Computed values

1. c-silicon, (111) surface, H-passivated thin film, t = 9.4 Å: HSE06@PBE IP 5.16 eV
2. ScYCl6 (#146), two-dimensional structure, 1-layer slab: DFT-LDA IP 8.40 eV
3. Sn2Ge4Se3Te3 (Cm), (010) surface, 6.3 Å film: DFT (PBEsol) IP 4.75 eV
4. hexagonal lanthana, (10-11) surface, t_film = 8.9 Å: HSE06@PBE IP 3.44 eV
5. AlBN2, sheet: DFT (PBEsol) IP 5.43 eV
6. 4H-gallium selenide, two-dimensional structure, 1-layer slab: DFT-LDA IP 5.88 eV [measured: GaSe (P-6m2): ionisation energy = 5.4 eV (ultraviolet photoemission in ultrahigh vacuum)]
7. zincblende cadmium oxide, (110) surface, t_film = 9.1 Å: DFT (PBE) IP 5.68 eV
8. antimony(III) telluride (Sb2Te3) (#62), two-dimensional structure, 1-layer slab: HSE03 IP 5.03 eV
9. aluminum arsenide (AlAs), (10-10) thin film, ca. 14 Å thick, outermost arsenic exchanged for nitrogen: DFT-LDA IP 4.93 eV
10. In2NP (#156), (11-20) surface, t_film = 9.5 Å: WC IP 5.04 eV
11. 4H-SiC (P63mc), (10-10) surface, 10.7 Å film, hydrogen-capped: DFT-LDA IP 5.12 eV
12. ZnGaScO4 (#160), (11-20) surface, t_film = 6.5 Å: DFT (r2SCAN) IP 6.37 eV
13. Ga2TeSe (#156), two-dimensional structure, thickness of 3 layers: HSE06@PBE (remark: doubtful) IP 4.76 eV
14. PtSSe (#12), two-dimensional structure, thickness of 3 layers: optB86b-vdW IP 5.32 eV
15. MoWSeTe3 (#6), two-dimensional structure, 1-layer slab: rev-vdW-DF2 (remark: doubtful) IP 5.22 eV
16. barium yttrium tantalate (Ba2YTaO6) (#225), (110) surface, t_film = 6.0 Å: DFT (PBEsol) IP 5.05 eV
17. SnSi2Ge3 (#44), (010) surface, H-passivated thin film, t = 6.1 Å: DFT (PBEsol) IP 4.27 eV
18. InTeI, sheet: DFT (PBE) IP 6.16 eV
19. GaIn2AsP2 (#9), (010) surface, t_film = 18.5 Å: r2SCAN+D3(BJ) IP 5.35 eV
20. TaAgS3 (#63), (110) surface, t_film = 6.5 Å: DFT (r2SCAN) IP 5.62 eV
21. gallium(II) sulfide (GaS), neutral sulfur-on-gallium antisite defect in a sheet, 36-atom host supercell: DFT (PBE) (remark: doubtful) IP 5.85 eV
22. GaAlPSb (R3m), (11-20) surface, 4.1 Å film: DFT-LDA IP 5.55 eV
23. PtHfSSe3 (#8), two-dimensional structure, thickness of 4 layers: DFT (r2SCAN) (remark: doubtful) IP 5.43 eV
24. CdZrCSe (P3m1), (11-20) surface, 4.0 Å film: DFT (PBE) IP 4.15 eV
25. Al4YN5 (#12), (100) surface, t_film = 8.7 Å: DFT (PBEsol) IP 4.83 eV
26. hexagonal antiperovskite Ba3NSb, (11-20) surface, t_film = 7.6 Å: DFT (PBE) IP 2.42 eV
27. CrVBr3Cl3, two-dimensional structure: hybrid DFT (HSE06) (remark: doubtful) IP 7.55 eV
28. VTaCdO6 (#8), (010) surface, t_film = 3.7 Å: DFT (PBEsol) IP 7.52 eV
29. AlInCdO4 (#160), (11-20) surface, t_film = 6.6 Å: PBE+D3 IP 6.02 eV
30. low cristobalite (silica), (001) surface, t_film = 6.9 Å: HSE06@PBE IP 9.31 eV [measured: SiO2 (amorphous): ionisation energy = 9.4 eV]
31. Ge2SeTe (#8), (010) surface, t_film = 8.1 Å: hybrid DFT (HSE06) IP 5.21 eV
32. AlGa2As3 (#156), (11-20) surface, t_film = 10.1 Å: DFT (PBEsol) IP 5.09 eV